Simulation summary

[DD-r²SCANH with spin-orbit coupling] O8Ta2Zn3 [C2/c]: theoretical energy band gap = 6.51 eV [experiment: band gap 4.5 eV (powder, UV-Vis diffuse reflectance)]
[DFT-HSE06] B2InO6Y [R-3]: theoretical energy band gap = 5.90 eV
[DFT-HSE06] KGaTe2 [I-42d]: theoretical energy band gap = 2.14 eV
[DFT-r2SCAN] Ir2LaO6 [P-31m]: theoretical energy band gap = 0.33 eV
[DFT-HSE06] Ca26HgO54 [I4/mmm]: theoretical energy band gap = 3.01 eV
[an optimally tuned hybrid with spin-orbit coupling] ordered In0.5Ga0.5Te0.5Se0.5 [P-6m2]: theoretical energy band gap = 1.17 eV
[DFT-HSE06] Cs2F4OTe [Cmcm]: theoretical energy band gap = 6.70 eV
[HSE06+D3] I7NbTa2Te [Cm]: theoretical energy band gap = 1.15 eV